r2SCAN predicts that Fe3Ni2 (space group Pmna, no. 53) has a net magnetization of 1.90 Bohr magnetons per atom. Experimentally, Fe0.6Ni0.4 (alloy, Fm-3m) has a saturation moment per atom of 1.78 μB (magnetisation). HSE06 predicts that an Ag8Al(001) slab (space group I4/mmm, no. 139) (6.1 Å thick layer) has an electron work function of 4.22 eV. r2SCAN predicts that arsenic on the sulfur site (As_S) in NpOS (space group P4/nmm, no. 129) (sublattice concentration 1/8) (remark: doubtful: the cells may be in different spin or electronic states, so their differences needn't come from the stated change) has an energy of substitution of 1.19 eV. r2SCAN+rVV10 predicts that phosphorus on the selenium site (P_Se) (site 2 of 2) in Hg4SSe3 (space group Pmn2_1, no. 31) (sublattice concentration 1/12) (remark: doubtful: it includes the strain energy of another functional's geometry) has an energy of substitution of 1.36 eV. PBEsol+DMFT gives a (100) film of CuFeSb (about 8 Å thick) a maximum dynamically screened moment of a d shell in the paramagnetic state of 2.200 μ_B and a max. d-shell μ_inst of 2.499 μ_B. SCAN+rVV10 predicts that an IrSiZr(100) slab (space group Pnma, no. 62) (6.5 Å thick layer) has a near-Fermi-level density of states (DOS, window half-width ≈ 0.2 eV) of 0.734 states/eV per atom. r2SCAN gives AlNb2 (space group I4/mcm, no. 140) a near-Fermi-level density of states (DOS, window half-width ≈ 0.4 eV) of 0.671 states/eV per atom. LDA predicts that an AuGa2IrLa(100) slab (space group P4/nmm, no. 129) (8.6 Å thick layer) has an electron work function of 3.90 eV.